DFT results

Sc2GeSiO7 (Cm) by r2SCAN (remark: without LO-TO splitting) → maximum zone-center phonon frequency (no LO-TO splitting) 1105 cm⁻¹
cubic SbRb3 by SevenNet-l3i5 (machine-learned potential) → average volume per atom 45 Å3/atom
L12 Cu3Au (Pm-3m), (001) plane strained biaxially by -1.6% by PBE (remark: doubtful) → mean Fermi speed 8.243 10⁵ m/s
LuEuCl6 (P-6) by PBE → electronic DOS in a window of about ±0.2 eV centered on the Fermi energy 0.905 states/eV per atom, spin polarisation in the vicinity of the Fermi level 98.46 %, maximum local spin moment 6.296 μ_B
defect chalcopyrite HgGa2Se4 (I-4) by r2SCAN → electron effective mass 0.14 m0
Ti2ZrBa3O9 (P-3m1), under +1.5% shear between [0001] and [1-100] by PBEsol → electron effective mass 0.60 m0
MnTiCa2O6 (P4/mmm) by r2SCAN (remark: not the ground state) → magnetic moment 0.3 μB/atom
HfSSe (P3m1) by LDA → calculated lowest direct band-gap energy E_dir 1.442 eV
B13Si2 (R-3m) by RPBE → electronic DOS in a window of about ±0.4 eV centered on the Fermi energy 0.138 states/eV per atom
Mo3WTe8 (P-6m2) by rVV10 → electron effective mass 0.54 m0
Ga3In2P4As (Imm2) by PBE → electron effective mass 0.05 m0
spinel WNa2O4 by PBEsol → average volume per atom 13 Å3/atom [experimental value: volume = 13.59 Å³/atom (298 K, diffraction)]
ReMoTe4 (P-6m2) by rev-vdW-DF2 → average volume per atom 26 Å3/atom
cubic LaAlO3 (Pm-3m) by PBEsol → electron effective mass 0.52 m0
ScBN2 (P-6m2), on the lattice of AlBN2 by vdW-DF-cx → calculated band-gap energy 0.0 eV
PbSnBa2O6 (Fm-3m), (110) plane strained biaxially by -0.8% by PBEsol → strain energy 1.716 meV/atom, average in-plane normal stress (+ tensile, − compressive) -2.209 GPa